Computed values

rev-vdW-DF2 gives Sn3V2S6Se4 (P3m1) (uniaxial strain ∥ [11-20]: +2%) a V/N of 22 Å³/atom.
PBEsol predicts that Ge5Si4C (Imm2) (-1.5% biaxial strain parallel to (001)) has a V/N of 19 Å³/atom.
PET-OMat-S (machine-learned potential) predicts that AuInAs2 (C2/m) (-1.6% biaxial strain parallel to (001)) has a V/N of 23 Å³/atom.
MACE-MPA-0 (machine-learned potential) gives Al3AsS3 (Cm) a V/N of 23 Å³/atom.
N12 gives AlIr6Mg5 (Immm) a V/N of 14 Å³/atom.
As measured, PdTi (Pm-3m) has a volume of 16.08 Å³/atom (diffraction). PET-MAD-S 1.6 (machine-learned potential) gives PdTi (P4/nmm) a V/N of 16 Å³/atom.
MACE-MPA-0 (machine-learned potential) predicts that CuRu9Fe2 (P4/mmm) (+0.75% biaxial strain parallel to (001)) has a V/N of 13 Å³/atom.
rVV10 predicts that CS2 (Cmce) (4 GPa) has a V/N of 20 Å³/atom.
Measurements on PtSi (Pnma) find a volume of 14.79 Å³/atom (diffraction). PET-OMAD-S (machine-learned potential) predicts that PtSi (C2/m) has a V/N of 16 Å³/atom.
PBEsol predicts that RhHfLiGe (F-43m) has a V/N of 15 Å³/atom.
PBEsol gives Au4Pt2Ca (I4/mmm) (uniaxial strain ∥ [110]: +2.4%) a V/N of 18 Å³/atom.
MACE-MPA-0 (machine-learned potential) gives SnMg3SeTe3 (R3m) a V/N of 27 Å³/atom.
GAM predicts that Ta2GaC MAX phase (P63/mmc) (+1% biaxial strain in the (0001) plane) has a V/N of 14 Å³/atom.
PET-MAD-S 1.6 (machine-learned potential) predicts that GaScN2 (P3m1) has a V/N of 13 Å³/atom.
LDA gives Ga2ZnV (I-4m2) (uniaxial strain ∥ [001]: +2.4%) a V/N of 14 Å³/atom.
In the lab, Cd2CaP2 (P-3m1) shows a volume of 22.28 Å³/atom (diffraction). PBEsol predicts that Cd2CaP2 (P-3m1) has a V/N of 22 Å³/atom.